Compound & Space group & System & Functional & Remark & Result & observed \\
\hline
trigonal manganese nickel oxide Mn2NiO3 & P-3m1 & -1.6% strain applied along the [0001] axis & CHGNet 0.3.0 (machine-learned potential) & - & energy relative to the unstrained cell 0.862 meV/atom; uniaxial stress, positive in tension -1.583 GPa & - \\
Cu3Au-type Ni3Mn & - & biaxial ε_∥ = +1%, (111) plane & MEAM (force field) & - & energy relative to the unstrained cell 2.204 meV/atom; mean in-plane stress, positive in tension 3.052 GPa & - \\
ZnGa2Se4 & Aem2 & - & PBEsol & - & energy relative to the I-4 order 11.03 meV/atom & - \\
hexagonal ZrSiC2 & P63mc & biaxial ε_∥ = +1.5%, (0001) plane & PBE0 & - & computed smallest direct gap 2.337 eV & - \\
zinc blende aluminium arsenide & F-43m & biaxial ε_∥ = -1%, (001) plane & GLLB-SC & - & hole mass (harmonic mean over directions) 0.281 m_e & - \\
hexagonal yttrium titanium oxide Y3TiO6 & P-62m & under biaxial strain of +2% in the (0001) plane, other dimensions fixed & PBEsol & - & net moment 0.08 μB per atom & - \\
Mg3ZnS4 & Pm-3m & -0.75% biaxial strain in the (001) plane & PET-OMAD-S+D3(BJ) (machine-learned potential) & - & lowest optical phonon at the zone centre (negative if imaginary) 68.41 cm⁻¹ & - \\
stannic sulfide & - & nanosheet, +0.75% equibiaxial in-plane strain & PBE & without LO-TO splitting & top optical phonon 340 cm⁻¹ & - \\
gray arsenic & - & - & LDA & - & shear modulus (Hill average) 46.85 GPa; Young's modulus (Hill average) 112.8 GPa; Poisson's ratio (Hill average) 0.204 & Young's modulus = 39.8 GPa \\
liberite (lithium beryllium silicate) & - & +1.5% strain applied along the [010] axis & PBEsol & - & volume 8.9 Å³ per atom & unstrained Li2BeSiO4 (Pc): volume = 8.88 Å³/atom (diffraction) \\
orthorhombic ordered Ta0.5Nb0.5O2 & Cmmm & - & PBEsol & - & lattice constant a 6.972 Å; lattice constant b 6.979 Å; lattice constant c 2.880 Å; density 8.008 g/cm³; mean distance to the nearest neighbour 2.013 Å; shortest distance from Nb to its first shell of neighbours 2.027 Å & - \\
KNaSeO4 & P-3m1 & - & PBEsol & doubtful & hole mass (harmonic mean over directions) 4.463 m_e & - \\
monoclinic BaNCTeCl & P21/m & - & PBE & - & volume 28.5 Å³ per atom & - \\
tetragonal Fe-Co-Ni compound Fe2CoNi & P4mm & - & MACE-MPA-0 (machine-learned potential) & - & lowest optical phonon at the zone centre (negative if imaginary) 49.33 cm⁻¹ & - \\
cubic strontium gallium tantalate & Fm-3m & biaxial ε_∥ = +1%, (110) plane & PET-OMat-S (machine-learned potential) & - & energy relative to the unstrained cell 2.408 meV/atom; mean in-plane stress, positive in tension 2.978 GPa & - \\
PdSn4 & Ccce & - & PBEsol & - & density 8.193 g/cm³; mean distance to the nearest neighbour 2.779 Å; lattice constant a 6.428 Å; lattice constant b 11.44 Å; lattice constant c 6.410 Å; mean distance from the Pd site to its 8 nearest neighbours 2.788 Å & a = 6.441 Å (298 K, Bond X-ray diffractometry, on the paper's own axes) \\
high tridymite (silicon(IV) oxide) & - & biaxial ε_∥ = -3%, (11-20) plane & PBE0@PBE & - & computed band gap 7.79 eV & unstrained SiO2 (quartz, P3121): band gap = 9.0 eV (approximate) \\
monoclinic calcium magnesium hydride CaMgH4 & P21/m & biaxial ε_∥ = -0.75%, (010) plane & PET-OMat-S (machine-learned potential) & - & energy relative to the unstrained cell 0.316 meV/atom; mean in-plane stress, positive in tension -0.608 GPa & - \\
rhombohedral scandium zinc gallium oxide ScZnGaO4 & R3m & - & AM05 & - & mean electron mass 0.26 electron masses & - \\
tetragonal lead cadmium hydride PbCdH4 & P4/mmm & 2 GPa & PBE & - & density of states within about 0.2 eV of the Fermi level 0.104 states/eV per atom & - \\
tetragonal ordered Hf0.5Zr0.5GeO4 & I-4m2 & - & PBE & - & mean electron mass 0.48 electron masses & - \\
orthorhombic palladium indium arsenide Pd2InAs & Pmn21 & - & LDA & - & volume 17.0 Å³ per atom & - \\
monoclinic lead mercury zinc oxide PbHg2Zn2O5 & C2/m & - & AM05 & - & energy of formation -0.80 eV per atom & - \\
trigonal titanium vanadium molybdenum nitride TiVMoN3 & P3m1 & 4 GPa & PBEsol & - & change in volume -1.159 % & - \\